Crystal, Symmetry, System, Theory, Volume [Å³ per atom], measured
ZrTiN₂, P4/nmm, 2 + 2 superlattice, MACE-MPA-0 (machine-learned potential), 11.1, -
chalcopyrite GaAlN₂, -, -, PET-OMAD-S (machine-learned potential), 10.9, -
SnSiO₄, I4₁md, -, GGA-PBEsol, 10.0, -
wurtzite MgSe, P63mc, -1% biaxial strain in the (0001) plane, GGA-PBEsol, 25.9, -
zinc-blende BP, F-43m, -, GGA-PBEsol, 11.6, volume 11.68 Å³/atom (diffraction)
zinc blende indium phosphide, F-43m, +0.75% biaxial strain in the (001) plane, RPBE, 27.3, unstrained InP (F-43m): volume 25.03 Å³/atom (diffraction)
Ru2GeTi, P4/mmm, -, MACE-MPA-0 (machine-learned potential), 14.1, -
half-Heusler MgNiSb, F-43m, -, GGA-PBEsol, 18.1, -